1. PbBi2S4 (R-3m): HSE06 theoretical energy gap 1.34 eV
2. CdPdAu6 (I4/mmm): TM DOS within ~0.2 eV of E_F 0.341 states/eV per atom
3. Cu2HgPbS2Te2 (Fmm2): PBEsol volume per atom 25.8 A^3/atom
4. HgMg3TeSe3 (Amm2): TM electron band mass 0.14 m_e
5. inverse Heusler Mn2RuSn (F-43m), -1% biaxial strain in the (111) plane: r2SCAN+rVV10 volume per atom 15.3 A^3/atom
6. SnPd2Cu (Fm-3m): MACE-MPA-0 (machine-learned potential) (remark: without LO-TO splitting) highest Γ-point phonon frequency 153 cm⁻¹
7. BaSr3Ca2S6 (Cm): PBEsol volume per atom 26.0 A^3/atom
8. RbTaO3 (Pm-3m), fixed KTaO3 cell: LDA (remark: without LO-TO splitting) highest Γ-point phonon frequency 550 cm⁻¹
9. KScSe2 (P-3m1): rev-vdW-DF2 volume per atom 26.3 A^3/atom
10. NaLiAg2HfS4 (P-42m), +2% biaxial strain in the (001) plane: r2SCAN (remark: without LO-TO splitting) highest Γ-point phonon frequency 445 cm⁻¹
11. PbGeSi4 (P3m1): HSE06 volume per atom 23.3 A^3/atom
12. Ir6Cu3Mg2Zn (Cmm2): PET-OMAD-S (machine-learned potential) E_form -0.06 eV per atom
13. AgAuTe2 (P3m1): revTPSS DOS within ~0.2 eV of E_F 0.673 states/eV per atom, average band velocity magnitude at E_F 5.641 10⁵ m/s
14. RbKS (P4/nmm): r2SCAN E_form -1.21 eV per atom
15. La2CdSi (Fm-3m): MACE-MPA-0 (machine-learned potential) bulk modulus B_0 47 GPa
16. HgGaBr4 (P-1): rVV10 (remark: without LO-TO splitting) highest Γ-point phonon frequency 272 cm⁻¹
17. TaWMo2 (C2/m): SevenNet-0 (machine-learned potential) volume per atom 16.5 A^3/atom
18. L12 Ni3Ge (Pm-3m): rSCAN volume per atom 11.0 A^3/atom
19. Sc4C2SbTe (P-6m2): PBEsol bulk modulus B_0 107 GPa
20. In2GaAlSb4 (P-4m2): LDA volume per atom 30.9 A^3/atom
21. Cu2GaBS4 (I-4): TASK directional harmonic mean hole mass ⟨1/m_h*⟩⁻¹ 1.151 m_e
22. m-GaTe: LDA volume per atom 28.3 A^3/atom [observed: volume = 29.94 Å³/atom (diffraction)]
23. InGeGaTe3 (I4mm), +2% (100) biaxial strain: PBEsol min. optical phonon freq. at Γ (imag. as negative) -35.03 cm⁻¹
24. CrB-type VB: PBEsol a-axis lattice constant 3.015 Å, unit-cell parameter b 7.970 Å, cell parameter along the c axis 2.947 Å, D_calc 5.792 g/cm3, average distance from each atom to its closest neighbor 1.998 Å [observed: a = 3.059, b = 8.046, c = 2.971 Å (polycrystal, X-ray diffraction, on the paper's own axes), density = 5.44 g/cm³ (CrB type, pycnometry)]